First-principles data

1. MgAg2In in Fm-3m: rVV10 D(E) averaged from about 0.2 eV below to about 0.2 eV above EF 0.216 states/eV per atom, Fermi-surface average of vF 13.97 10⁵ m/s
2. FeNi3 in I4/mmm, uniaxial strain ε = +0.75% along [110]: GGA-PBE V/N 11.1 Å³ per atom [lab value: unstrained FeNi3 (Pm-3m): volume 11.14 Å³/atom (diffraction)]
3. antifluorite rubidium selenide, +2.4% biaxial (110) strain at constant perpendicular cell length: GGA-PBE static dielectric constant κ 7.0
4. tetragonal rutile tin dioxide, initial structure: rutile: MACE-MPA-0 (machine-learned potential) compression modulus 174 GPa [lab value: bulk modulus 218 GPa (cassiterite, isothermal)]
5. Al2GaO6Y in R32, R32-type order, 0% pairs of dissimilar atoms: GGA-PBE crystallographic density Dx 4.903 g cm⁻³, mean nearest-neighbour distance 1.948 Å, lattice constant a 5.151 Å, c lattice constant 27.29 Å
6. ordered InSe0.5S0.5, two-dimensional structure: r²SCAN+D3(BJ) (remark: doubtful) electron affinity (EA) 4.36 eV
7. HfO8Ti2W in Cmm2: GGA-PBEsol E_form -2.92 eV atom⁻¹
8. Ag2NiSn in F-43m, -0.5% uniaxial strain along [001]: GGA-PBE V/N 17.1 Å³ per atom